Computed values

Task: estimate the r2SCAN+U result for Mn3CrO6 (space group R-3).
Answer: electric field gradient Vzz at Mn 1.19 ×10²¹ V/m², asymmetry parameter of the electric field gradient at Mn 0.61, size of the Mn NMR quadrupolar coupling CQ 9.46 MHz and position of the highest-frequency peak in the manganese NQR spectrum 2.67 MHz

Task: estimate the DFT-r2SCAN result for Ti8GaGe2 (space group C2/m).
Answer: largest sphere-integrated spin magnetic moment 0.64 μ_B

Q: What does DFT-r2SCAN give for VMnRu (space group I4mm)?
A: The reflectance at 450 nm is 62 %, the reflectance at 550 nm is 58 %, the reflectance at 633 nm is 62 % and the reflectance at 650 nm is 62 %.

Task: estimate the r2SCAN+U shifted to the HSE06 gap result for VOF (space group Pnma).
Answer: n (E ∥ a, λ = 589 nm) 2.12, b-axis refractive index at 589 nm 2.05 and index of refraction along c at a wavelength of 589 nm 2.00

Q: What does DFT-r2SCAN give for La2RhPdP2 (space group P-6m2)?
A: The incompressibility is 115 GPa.

Q: What does DFT-r2SCAN give for Zr2TiPt (space group P4/mmm)?
A: The mean Bader basin volume V_Bader of Zr is 17.6 Å³, the mean Bader basin volume V_Bader of Ti is 16.4 Å³ and the mean Bader basin volume V_Bader of Pt is 25.9 Å³.

Q: What does DFT-r2SCAN give for CsCl-type LaHg (space group Pm-3m)?
A: The optical dielectric constant (real part, 633 nm) is -7.4 and the optical dielectric constant (imaginary part, 633 nm) is 22.

Task: estimate the DFT-r2SCAN result for Co2ZnGe2 (space group Pmma).
Answer: electron occupation of the 3d subshell per cobalt atom 8.0, band center ε_3d − EF of occupied Co states -2.13 eV, electron occupation of the 3d subshell per zinc atom 9.9, band center ε_3d − EF of occupied Zn states -8.11 eV, electron occupation of the 4s subshell per germanium atom 1.5 and band center ε_4s − EF of occupied Ge states -9.49 eV

Task: estimate the DFT-r2SCAN result for ScRhPtCu (space group F-43m).
Answer: distance between the nearest rhodium and copper atoms 2.68 Å and distance between the nearest scandium and platinum atoms 2.68 Å

Q: What does DFT-r2SCAN give for Fe5Co2 (space group I4/mmm)?
A: The unscreened Drude plasma energy is 6.24 eV, the minimum Drude plasma frequency over polarization directions is 6.14 eV, the lowest plasmon energy ħω_pl is 7.04 eV, the localized surface plasmon resonance quality factor −ε1/ε2 at 633 nm is 0.22, the solar absorptivity of the opaque material is 37 % and the visible transmittance T_vis at a film thickness of 10 nm is 25 %.

Q: What does r2SCAN+rVV10 give for Ba3IrPt (space group R-3m)?
A: The elastic stiffness constant C11 is 54.6 GPa, the elastic stiffness constant C12 is 30.7 GPa, the elastic stiffness constant C13 is 6.5 GPa, the elastic stiffness constant C33 is 22.4 GPa, the elastic stiffness constant C44 is 1.8 GPa and the elastic stiffness constant C14 is 1.3 GPa.

Experiment gives Ag3AuSe2 (I4132) a band gap of 0.9 eV (powder, diffuse reflectance).
Q: What does DFT-r2SCAN give for Ag3AuSe2 (space group I4_132)?
A: The r2SCAN Eg w/o SOC is 0.43 eV.

Q: What does DFT-r2SCAN give for Nb12IrPt3 (space group Pmmm)?
A: The NN Nb–Nb separation is 2.56 Å, the distance between the nearest niobium and iridium atoms is 2.86 Å and the distance between the nearest niobium and platinum atoms is 2.88 Å.

Q: What does r2SCAN+rVV10 give for RbTiICl4 (space group C2/m)?
A: The distance between the nearest titanium and chlorine atoms is 2.21 Å, the distance between the nearest titanium and iodine atoms is 2.82 Å and the distance between the nearest rubidium and chlorine atoms is 3.26 Å.

Task: estimate the DFT-r2SCAN result for PrRu3B2 (space group P6/mmm).
Answer: formation enthalpy -0.42 eV per atom

In the lab, Fe2O3 (R-3c) shows an ordered moment of 5 μB (α, corundum, for Fe).
Q: What does r2SCAN+U give for alpha-Fe2O3 (space group R-3c)?
A: The largest sphere-integrated spin magnetic moment is 3.89 μ_B, the average spin splitting in the highest 1 eV of occupied states is 0.070 eV, the average spin splitting within 1 eV above the conduction band minimum is 0.018 eV and the E(best non-AM order) − E(best AM order) is 70 meV per magnetic atom.